Simulation summary

compound & space group & system & functional & remark & result & lab value \\
\hline
Mn2Zr2CGe2(100) surface & I4/mmm & thickness t = 9.5 Å & HSE03 & - & density of electronic states g(E) within roughly 0.2 eV on either side of the Fermi level 0.445 states/eV per atom; spin polarization near E_F -14.92 %; largest on-site spin moment 3.949 μB & - \\
rock-salt chromium nitride & - & - & PBEsol+SOC & not the ground state & density of electronic states g(E) within roughly 0.2 eV on either side of the Fermi level 1.225 states/eV per atom; largest on-site spin moment 1.849 μB; max. abs. orbital moment on a single atom 0.035 μB & ordered moment = 2.4 μB (for Cr, in the orthorhombic phase below the Néel point, by neutron diffraction) \\
CoPtNi2(100) surface & I-4m2 & thickness t = 7.2 Å & HSE06 & doubtful: the run may have ended in a false, metastable or unconverged electronic or spin state & density of electronic states g(E) within roughly 0.2 eV on either side of the Fermi level 0.204 states/eV per atom; spin polarization near E_F 7.21 %; largest on-site spin moment 2.419 μB & - \\
RuGeSi(001) surface & P4/nmm & thickness t = 16.1 Å & r²SCAN+SOC & - & density of electronic states g(E) within roughly 0.2 eV on either side of the Fermi level 0.377 states/eV per atom & - \\